Calculated properties

cubic perovskite CsHgF3, +2.4% (001) biaxial strain, out-of-plane dimension fixed | PBEsol (remark: without LO-TO splitting) | top zone-centre optical mode 348 1/cm
Bi2S3, 2D sheet | PET-OMat-S (machine-learned potential) (remark: without LO-TO splitting) | top zone-centre optical mode 255 1/cm
Na4Sb3Br3 [Cm] | PET-OMAD-S (machine-learned potential) (remark: without LO-TO splitting) | top zone-centre optical mode 195 1/cm
clausthalite (PbSe), +1% uniaxial deformation along [110] | rev-vdW-DF2 (remark: without LO-TO splitting) | top zone-centre optical mode 49 1/cm [experiment: unstrained PbSe (NaCl type, Fm-3m): zone-centre TO phonon = 44 cm⁻¹ (77 K)]
AlB2-type ZrB2 [P6/mmm] | rev-vdW-DF2 (remark: without LO-TO splitting) | top zone-centre optical mode 766 1/cm
B2AsSb [P3m1] | PET-OMAD-S (machine-learned potential) (remark: without LO-TO splitting) | top zone-centre optical mode 652 1/cm
Au2PbSnTe4 [I-4] | PBEsol (remark: without LO-TO splitting) | top zone-centre optical mode 157 1/cm
NiSb2 [Pnnm], +0.8% isotropic strain within the (010) plane | r²SCAN (remark: without LO-TO splitting) | top zone-centre optical mode 237 1/cm
Na2TaNbO6 [P4/mmm] | PBE (remark: without LO-TO splitting) | top zone-centre optical mode 896 1/cm
InAlPBi [Pmm2] | revPBE+D3(BJ) (remark: without LO-TO splitting) | top zone-centre optical mode 372 1/cm
Pd2Ni2GeSi3 [Pm] | SevenNet-l3i5 (machine-learned potential) (remark: without LO-TO splitting) | top zone-centre optical mode 366 1/cm
Cs2NaI3 [P-3m1] | PBEsol (remark: without LO-TO splitting) | top zone-centre optical mode 129 1/cm
TaW [Cmmm] | PET-OMAD-S (machine-learned potential) (remark: without LO-TO splitting) | top zone-centre optical mode 193 1/cm
galena (PbS) [Fm-3m] | PBEsol (remark: without LO-TO splitting) | top zone-centre optical mode 62 1/cm [experiment: highest zone-centre phonon = 65 cm⁻¹ (at 300 K)]
PbGe [F-43m] | PBEsol (remark: without LO-TO splitting) | top zone-centre optical mode 182 1/cm
Mg2ZnO3 [I4/mmm], +1.5% isotropic strain within the (001) plane | PBEsol (remark: without LO-TO splitting) | top zone-centre optical mode 562 1/cm
YNbC2 [R-3m] | PBEsol (remark: without LO-TO splitting) | top zone-centre optical mode 659 1/cm
SiGe [P-6m2] | r²SCAN (remark: without LO-TO splitting) | top zone-centre optical mode 471 1/cm [experiment: Si0.5Ge0.5 (diamond-type random alloy, Fd-3m): highest zone-centre phonon = 490 cm⁻¹ (film, 300 K, Raman scattering)]
Ni3Al7 [Im-3m] | EAM (force field) (remark: without LO-TO splitting) | top zone-centre optical mode 323 1/cm
In4Te2SeS [P3m1], -3% isotropic strain within the (0001) plane | r²SCAN+D3(BJ) (remark: without LO-TO splitting) | top zone-centre optical mode 260 1/cm
PdNiSi2 [Pmn21] | PET-OMat-S (machine-learned potential) (remark: without LO-TO splitting) | top zone-centre optical mode 415 1/cm
NaLiTe2 [P63/mmc] | PBEsol (remark: without LO-TO splitting) | top zone-centre optical mode 207 1/cm
Ga2TeSe [P-3m1] | r²SCAN+rVV10 (remark: without LO-TO splitting) | top zone-centre optical mode 297 1/cm
MnTiAsP [P3m1] | MACE-MPA-0 (machine-learned potential) (remark: without LO-TO splitting) | top zone-centre optical mode 289 1/cm